First-principles data

| Crystal | Symmetry | Functional | Result | measured |
|---|---|---|---|---|
| Ga3Al2As3Te3 | P31m | r2SCAN | cell volume per atom 27 Å3/atom | - |
| triclinic Cs₂AgBiF₁₁ | P1 | r²SCAN+rVV10 | cell volume per atom 18 Å3/atom | - |
| tetragonal LiAgCu₂I₄ | P4̄2m | r²SCAN+rVV10 | calculated density 5.53 g/cc; energy relative to competing phases 41 meV per atom; atomization energy per atom 2.82 eV per atom | - |
| trigonal Mg₅Se₄I₂ | P3̄m1 | r²SCAN+rVV10 | atomization energy per atom 3.45 eV per atom | - |
| monoclinic AlB₃O₆ | P2₁ | HSE06 | calculated lowest direct bandgap 8.58 eV | - |
| trigonal NaCaLuF₆ | P3 | r2SCAN | bulk modulus K 92 GPa | - |
| tetragonal ThSbF | P4/nmm | HSE06 | calculated band-gap energy 0.0 eV | - |
| orthorhombic KCuThS₃ | Cmcm | HSE06 | calculated lowest direct bandgap 3.03 eV | band gap 2.95 eV (optical measurement) |
| cubic Cs₂LiScCl₆ | Fm3̄m | PBE0 | net magnetization 0.0 μB/atom | - |
| FeCrTe | F-43m | PBEsol | calculated density 8.21 g/cc; N(E_F) 1.11 per eV per atom | - |
| tetragonal Rb₂PdS₆ | I4/m | r²SCAN+rVV10 | calculated density 3.01 g/cc; energy relative to competing phases 31 meV per atom; atomization energy per atom 3.38 eV per atom | - |
| cubic BaMnF₃ | Pm3̄m | r²SCAN+U | cell volume per atom 17 Å3/atom | - |
| tetragonal Pt(BF₄)F | P4/n | r2SCAN | maximum atomic magnetic moment μ_max 1.21 μ_B; volume magnetization μ_0M 0.00 T; energy by which FM order is favored over the best competing order -93 meV per magnetic atom | - |
| trigonal Sr₃Fe₂TeO₉ | P3̄c1 | r2SCAN | calculated density 5.80 g/cc; energy relative to competing phases -26 meV per atom; atomization energy per atom 5.13 eV per atom | - |
| trigonal K₂NaRhCl₆ | P3̄m1 | HSEsol | calculated band-gap energy 3.5 eV | - |
| rhombohedral ZnAl₃TiN₅ | R3m | HSE06 | formation energy per atom -1.3 eV per atom | - |